{"formula": "Pb3TiSn2O9", "sg": "P3m1", "case": "neutral Sn vacancy (site 1 of 2), 30-atom supercell, elemental reference states", "xc": "SevenNet-l3i5 (machine-learned potential)", "ΔEf [eV]": 8.5}
{"formula": "strontium tellurate (SrTeO4)", "sg": "C2/c", "case": "(001) slab, film 8.2 angstroms in thickness", "xc": "HSE03", "calculated direct band gap [eV]": 2.713}
{"formula": "TaSn2S3Se3", "sg": "P3m1", "case": "Te substituting for Se (site 1 of 3), 1/12 substitution", "xc": "r2SCAN+D3(BJ)", "a-axis length [Å]": 3.653, "c lattice constant [Å]": 18.36, "mean dopant–neighbour distance over the 3 closest atoms [Å]": 2.834, "change in average atomic volume [%]": 1.294}
{"formula": "Sc3RuGa2Al3", "sg": "P31m", "case": "neutral Al vacancy, supercell size: 27 atoms", "xc": "PBEsol", "D(E) averaged from about 0.4 eV below to about 0.4 eV above EF [states/eV per atom]": 0.625}
{"formula": "CoPtNi2", "sg": "I-4m2", "xc": "PBEsol", "polycrystalline longitudinal sound velocity [km s⁻¹]": 5.422, "S-wave velocity of the polycrystalline material [km s⁻¹]": 2.886, "Debye characteristic temperature from elastic data [K]": 423.2}
{"formula": "CsCuF3", "sg": "P4/mbm", "xc": "r2SCAN", "remark": "doubtful", "calculated band gap [eV]": 0.8}
{"formula": "Au8Ga2Sb", "sg": "C2/m", "case": "(110) surface, 3.7 Å film", "xc": "BEEF-vdW", "calculated band gap [eV]": 0.0}
{"formula": "RbBS3", "sg": "P2_1/c", "observed": "volume 23.33 Å³/atom (diffraction)", "xc": "r2SCAN+D3(BJ)", "average volume per atom [Å³/atom]": 23}
{"formula": "TiMo3S4Se4", "sg": "P3m1", "case": "neutral Se vacancy (site 1 of 4), supercell size: 36 atoms", "xc": "r2SCAN+D3(BJ)", "D(E) averaged from about 0.4 eV below to about 0.4 eV above EF [states/eV per atom]": 0.184}
{"formula": "TiPtS4", "sg": "P-3m1", "case": "Fe substituting for Ti, 1/4 substitution", "xc": "LDA", "D(E) averaged from about 0.4 eV below to about 0.4 eV above EF [states/eV per atom]": 0.314, "DOS spin polarization near EF [%]": -37.38, "net magnetic moment of the simulation cell (spin only) [μ_B]": 1.586, "maximum spin magnetic moment on a single atom [μ_B]": 1.495}
{"formula": "ordered Sr0.75Ca0.25S", "sg": "Cmmm", "xc": "LDA", "calculated band gap [eV]": 2.2}
{"formula": "PdAg2", "sg": "Pnma", "case": "neutral Ag vacancy (site 1 of 2), 36-atom cell, Pd-rich", "xc": "SOGGA", "remark": "doubtful: it includes the strain energy of another functional's geometry", "ΔEf [eV]": 1.5}
{"formula": "Zr2SSe2Te", "sg": "Cm", "case": "atomically thin sheet, 2L", "xc": "r2SCAN", "remark": "doubtful: the gap is so narrow that the bands may be crossed or inverted", "calculated direct band gap [eV]": 0.272}
{"formula": "RhNi4", "sg": "I4/m", "case": "(110) slab, film 11.9 angstroms in thickness", "xc": "HSE06", "remark": "doubtful: the cells may be in different spin or electronic states, so their differences needn't come from the stated change", "E_vac − EF [eV]": 4.1}
{"formula": "LaAgSb2", "sg": "P4/nmm", "observed": "a = 4.39, c = 10.84 Å (tetragonal high-temperature phase)", "xc": "r2SCAN", "a-axis length [Å]": 4.405, "c lattice constant [Å]": 11.06}
{"formula": "BaSrSi", "sg": "Pnma", "case": "(100) slab, film 4.2 angstroms in thickness", "xc": "PBEsol", "γ_surf [J/m²]": 0.5}
{"formula": "Mg3RuPd2In2Ge", "sg": "Amm2", "xc": "PET-OMat-S (machine-learned potential)", "formation energy per atom [eV atom⁻¹]": -0.4}
{"formula": "Mg2LaInSi", "sg": "I4mm", "case": "(100) surface, 8.8 Å film", "xc": "HSE06", "calculated band gap [eV]": 0.0}
{"formula": "Mn2Ti3O8", "sg": "C2/m", "xc": "r2SCAN", "remark": "not the ground state", "density [g/cm3]": 4.334, "mean nearest-neighbor separation [Å]": 1.962, "a-axis length [Å]": 10.53, "b [Å]": 5.971, "c lattice constant [Å]": 4.989, "conventional unit cell angle β [deg]": 111.2}
{"formula": "La2SnI2", "sg": "P-3m1", "xc": "PET-OMat-S+D3(BJ) (machine-learned potential)", "bulk modulus [GPa]": 21}
{"formula": "FePt4", "sg": "I4/m", "case": "(110) slab, film 8.7 angstroms in thickness", "xc": "r2SCAN", "net spin moment [μ_B/atom]": 1.0}
{"formula": "Cu2Ni3Sn2", "sg": "Cm", "xc": "PBEsol", "D(E) averaged from about 0.2 eV below to about 0.2 eV above EF [states/eV per atom]": 0.642}
{"formula": "SnGe5", "sg": "P2_1/m", "case": "(010) slab, slab thickness 4.1 Å, H-passivated", "xc": "vdW-DF-cx", "EA [eV]": 3.0}
{"formula": "thallium(I) astatide (TlAt)", "sg": "Fm-3m", "case": "(001) slab, film 14.0 angstroms in thickness", "xc": "HSE06", "ionization potential [eV]": 5.5}
{"formula": "SnSi4C2Ge3", "sg": "Cm", "case": "Al substituting for Si (next to 2 C), 1/12 substitution", "xc": "HSE06", "remark": "doubtful: it includes the strain energy of another functional's geometry", "substitution energy E_sub [eV]": -1.1}
{"formula": "IrCoPbO6", "sg": "P312", "case": "neutral O vacancy, 27-atom supercell, elemental reference states", "xc": "HSE06", "remark": "doubtful: it includes the strain energy of another functional's geometry", "ΔEf [eV]": 0.5}
{"formula": "Ca2Pt3PdSi4", "sg": "C222", "case": "neutral Pt self-interstitial, 30-atom supercell, elemental reference states", "xc": "r2SCAN", "remark": "doubtful", "ΔEf [eV]": 1.1}
{"formula": "ZrRu3C", "sg": "Pm-3m", "case": "Na substituting for Zr, 1/8 substitution", "xc": "HSE12s", "D(E) averaged from about 0.4 eV below to about 0.4 eV above EF [states/eV per atom]": 0.230}
{"formula": "SrCa5SeTe5", "sg": "Cm", "xc": "PBEsol", "hole effective mass mh* harmonically averaged over directions [m_0]": 0.320, "mixing enthalpy with respect to C2/m Sr6SeTe5 and C2/m Ca6SeTe5 [meV per atom]": 4.672}
{"formula": "CoPt2", "sg": "I4/mmm", "case": "(100) surface, 4.0 Å film", "xc": "r2SCAN+rVV10", "net spin moment [μ_B/atom]": 1.1}
{"formula": "AgCu7", "sg": "P4/mmm", "case": "(110) slab, film 9.2 angstroms in thickness", "xc": "BEEF-vdW", "E_vac − EF [eV]": 4.6}
{"formula": "Mg4CdZnS6", "sg": "P2/m", "case": "Ag substituting for Cd, 1 in 4", "xc": "PBEsol", "remark": "doubtful: the moment doesn't fit the electron count, so bands are partly filled on this k-mesh", "calculated largest energy gap near the Fermi level [eV]": 0.866, "calculated E_gap (HOMO-LUMO) [eV]": 0.000}